{"formula": "SC16 cuprous bromide", "xc": "GFN1-xTB (tight binding)", "calculated minimum direct energy gap [eV]": 1.256, "expt.": "CuBr (F-43m): band gap = 3.08 eV"}
{"formula": "Hf3NbAlSi3", "sg": "Pm", "xc": "GGA-PBEsol", "volume per atom [Å3/atom]": 16.7}
{"formula": "Ag3CdNiSe4", "sg": "P-43m", "case": "spins alternating (001) planes", "xc": "GGA-PBEsol", "density of states N(E) averaged over approximately EF ± 0.4 eV [states/eV per atom]": 0.756, "largest single-site spin moment (m_max) [μ_B]": 0.481}
{"formula": "Cu3CdO4", "sg": "Pm", "case": "(001) in-plane biaxial strain of +1.2%", "xc": "PET-OMat-S (machine-learned potential)", "volume per atom [Å3/atom]": 12.6}
{"formula": "Mn2HfSr3O9", "sg": "P4mm", "xc": "r2SCAN+rVV10", "density of states N(E) averaged over approximately EF ± 0.4 eV [states/eV per atom]": 0.279, "largest single-site spin moment (m_max) [μ_B]": 2.775}
{"formula": "Ga6Au4Rb", "sg": "P-6m2", "xc": "GGA-PBEsol", "calculated bandgap energy [eV]": 0.00}
{"formula": "mercuric telluride", "sg": "P3_221", "xc": "r2SCAN+rVV10", "remark": "without LO-TO splitting", "highest Γ-point phonon frequency [cm⁻¹]": 172, "expt.": "HgTe (zinc blende, F-43m): highest zone-centre phonon = 116 cm⁻¹ (film, 1.5 K, resonant Raman scattering)"}
{"formula": "Sc3Y2N5", "sg": "R-3m", "xc": "PET-OMat-S (machine-learned potential)", "polycrystalline shear modulus in the Voigt-Reuss-Hill approximation [GPa]": 131.6, "E_Hill [GPa]": 315.5, "elastic modulus C11 [GPa]": 349.5, "elastic modulus C12 [GPa]": 93.21, "elastic modulus C13 [GPa]": 79.03, "elastic modulus C33 [GPa]": 367.8}
{"formula": "type-VIII clathrate silicon", "case": "pressure: 1.5 GPa", "xc": "GGA-PBE", "length of lattice vector a [Å]": 10.04, "calculated density [g/cm^3]": 2.119, "average nearest-neighbour interatomic distance [Å]": 2.342, "minimum distance from Si to its nearest neighbors [Å]": 2.335, "maximum first-shell bond length around silicon [Å]": 2.402, "ΔV/V0 [%]": -1.791, "expt.": "Si (phase not stated) at ambient pressure: density = 2.33 g/cm³ (p+ diffused layer)"}
{"formula": "Sc2In3AlN6", "sg": "Pm", "case": "-1% uniaxial strain along [100]", "xc": "r²SCAN", "length of lattice vector a [Å]": 5.464, "cell length b [Å]": 3.219, "c [Å]": 7.860, "calculated density [g/cm^3]": 6.551, "average nearest-neighbour interatomic distance [Å]": 2.205, "minimum distance from N to its nearest neighbors [Å]": 2.131}
{"formula": "ordered AlP0.375As0.625", "sg": "R3m", "case": "(0001) in-plane biaxial strain of -1%", "xc": "GGA-PBEsol", "volume per atom [Å3/atom]": 21.7}
{"formula": "Bi2MnS4", "case": "2D slab, biaxial in-plane strain ε = +0.5%", "xc": "AM05", "net spin moment [μB/atom]": 0.71}
{"formula": "GaAl2P2As", "sg": "P3m1", "case": "uniaxially strained by +2% along [11-20]", "xc": "HSE06@PBE", "calculated bandgap energy [eV]": 1.75}
{"formula": "rhombohedral antimony", "sg": "R-3m", "case": "(0001) in-plane biaxial strain of +3.6%", "xc": "PET-OMat-S (machine-learned potential)", "strain energy Es [meV per atom]": 20.86, "mean biaxial stress (tension positive) [GPa]": 2.786}
{"formula": "ordered ZnSi0.25Ge0.75N2", "sg": "P1", "xc": "GGA-PBE", "formation energy from the elements [eV/atom]": -0.23}
{"formula": "Ni3Pt3Fe2", "sg": "P4mm", "case": "(001) in-plane biaxial strain of +2%", "xc": "EAM (force field)", "volume per atom [Å3/atom]": 12.2}